compound	symmetry	theory	remark	bulk modulus [GPa]	observed
scheelite ScVO4	-	r2SCAN	-	175	ScVO4 (zircon, I41/amd): bulk modulus 178 GPa (300 K, high-pressure powder XRD)
Co4Pt	#71	EAM (force field)	-	185	-
ordered LaW2Si0.5Ge1.5C	#107	PET-OMAD-S (machine-learned potential)	-	156	-
Hf8AlPb3	#89	PET-OMat-S (machine-learned potential)	-	96	-
TiGaSb	#129	PBEsol	-	99	-
ordered In0.25Al0.75Bi	#156	r2SCAN	-	42	-
Sn6SSe4Te	P3m1	PBEsol	-	55	-
tetragonal antiperovskite Li2HOCl	-	rVV10	-	31	-
AlB2N2P	I-4m2	PBEsol	-	217	-
InYScAl	#216	PBEsol	-	71	-
V2MoFe	Fm-3m	HSE06	-	249	-
ordered TiS1.75Te0.25	#160	r2SCAN	-	49	-
TaV5	#65	MACE-MPA-0 (machine-learned potential)	-	175	-
HfTaAsP	#186	PBEsol	-	165	-
PdAuIn2	#123	PET-OMat-S (machine-learned potential)	-	95	-
TlGaCl6	R-3	PBEsol	-	28	-
SrMgAg2AlIn	C2/m	PBEsol	-	53	-
Li3Ag2HgAt6	#157	PET-MAD-S 1.6 (machine-learned potential)	-	18	-
NbZrGe2As2	P4mm	PBEsol	-	137	-
CuPSe	Pmn21	PBEsol	-	90	-
Mn2FeCoAl8	#139	MACE-MPA-0 (machine-learned potential)	-	144	-
RbCuSe	#194	PBEsol	-	40	-
CaFe2HfO6	R3	PBEsol	not the ground state; doubtful	165	-
InGaBSb3	#44	PBEsol	-	59	-
BaRh2GeAs	I4mm	MACE-MPA-0 (machine-learned potential)	-	72	-
Rb2CdCl2Br2	#139	SOGGA	-	20	-
Mg3Cd3Zn4Sn2	I4/mmm	PET-OMAD-S (machine-learned potential)	-	56	-
Mg6CdO7	#139	SevenNet-0 (machine-learned potential)	-	149	-
SrInSiH	#156	PBEsol	-	48	-
NbTi2Ru3	#123	PET-OMAD-S (machine-learned potential)	-	217	-
ordered AlAs0.5Sb0.5	#156	PBEsol	-	61	-
CuIn2SnBi	#156	MACE-MPA-0 (machine-learned potential)	-	42	-